{"formula": "trigonal Ga6N3P2As", "sg": "#156", "case": "+1.2% biaxial strain in the (0001) plane", "xc": "PET-OMat-S (machine-learned potential)", "volume [Å³/atom]": 16.8}
{"formula": "PbHgSe2", "sg": "R-3m", "case": "at 1.5 GPa", "xc": "MACE-MPA-0 (machine-learned potential)", "volume [Å³/atom]": 26.1}
{"formula": "AuVO2", "sg": "R-3m", "xc": "PW91", "remark": "doubtful: it relaxed to a cell whose proportions differ from the given one's by over 8%", "volume [Å³/atom]": 13.7}
{"formula": "hexagonal GeO2", "sg": "#181", "case": "on the lattice of TiO2", "xc": "revPBE", "calculated band gap [eV]": 1.48, "measured": "unstrained GeO2 (rutile, P42/mnm): optical gap = 5.35 eV (direct-allowed transition)"}
{"formula": "delafossite CuRhO2", "sg": "#166", "xc": "r2SCAN meta-GGA", "calculated band gap [eV]": 0.99, "measured": "optical gap = 1.9 eV (roughly, at an unstated temperature, by diffuse reflectance, on a powder)"}
{"formula": "monoclinic WV3Si2Ge2", "sg": "#6", "case": "+1.5% shear strain between [010] and [100]", "xc": "PET-OMAD-S (machine-learned potential)", "energy relative to the unstrained cell [meV/atom]": 0.160, "shear stress [GPa]": 0.009}
{"formula": "cubic Be2Ti", "sg": "#227", "case": "at 9 GPa", "xc": "PW91", "magnetic moment [μB/atom]": 0.37}
{"formula": "zinc-blende SiGe", "sg": "F-43m", "xc": "DFT (PBEsol)", "volume [Å³/atom]": 21.5}
{"formula": "trigonal CdZnS2", "sg": "#156", "xc": "DFT-LDA", "remark": "without LO-TO splitting", "highest zone-center phonon [cm-1]": 341}
{"formula": "cubic Pb2TiSnO6", "sg": "#225", "case": "+3% uniaxial strain along [001]", "xc": "DFT (PBE)", "calculated smallest direct gap [eV]": 2.378}
{"formula": "orthorhombic BaSrSnTiO6", "sg": "#25", "xc": "TPSS", "remark": "doubtful", "hole mass (harmonic mean over directions) [m_e]": 1.108}
{"formula": "trigonal MoTeSe", "sg": "#156", "xc": "DFT-LDA", "remark": "doubtful", "density of states within about 0.2 eV of the Fermi level [states/eV per atom]": 0.331}
{"formula": "tetragonal PbRu2SnO6", "sg": "#123", "xc": "r2SCAN meta-GGA", "density of states within about 0.2 eV of the Fermi level [states/eV per atom]": 0.935}
{"formula": "cubic ScInN2", "sg": "#227", "xc": "DFT (PBEsol)", "bulk modulus [GPa]": 196}
{"formula": "trigonal ZnCd5Te6", "sg": "#157", "xc": "HSEsol", "calculated band gap [eV]": 1.43}
{"formula": "monoclinic SrNi4O7", "sg": "#15", "xc": "r2SCAN meta-GGA", "magnetic moment [μB/atom]": 0.00}
{"formula": "rhombohedral Cd2I3Cl", "sg": "#166", "xc": "PBE+D3(BJ)", "formation energy [eV/atom]": -0.93}
{"formula": "rhombohedral In2Al3P2As3", "sg": "#160", "case": "at 8 GPa", "xc": "DFT (PBEsol)", "lowest optical phonon at the zone centre (negative if imaginary) [cm⁻¹]": 29.54}
{"formula": "spinel MgLu2S4", "case": "+3.6% biaxial strain in the (001) plane, other dimensions held", "xc": "DFT (PBEsol)", "remark": "doubtful", "energy relative to the unstrained cell [meV/atom]": 26.19}
{"formula": "monoclinic Pb3Zr2TiO9", "sg": "#6", "xc": "LDA+U", "electron effective mass [m_e]": 1.51}
{"formula": "trigonal Al4Se3S", "sg": "#156", "case": "+1.6% biaxial strain in the (0001) plane, other dimensions held", "xc": "HSE06@PBE", "calculated band gap [eV]": 1.90}
{"formula": "tetradymite-type Sb2SeTe2", "case": "+2% biaxial strain in the (0001) plane, other dimensions held", "xc": "LDA (VWN)", "calculated band gap [eV]": 0.00, "measured": "unstrained Sb2SeTe2 (R-3m): band gap = 0.34 eV (296 K, optical transmission)"}
{"formula": "monoclinic KCo2SnF9", "sg": "#15", "xc": "PBE+U", "calculated gap between filled and empty bands at the mesh's k-points, which can be wider than the band gap (0 if under 0.1 eV) [eV]": 1.06}
{"formula": "orthorhombic Gd2Ni7P4", "sg": "#31", "xc": "PBE+U", "formation energy [eV/atom]": -0.87}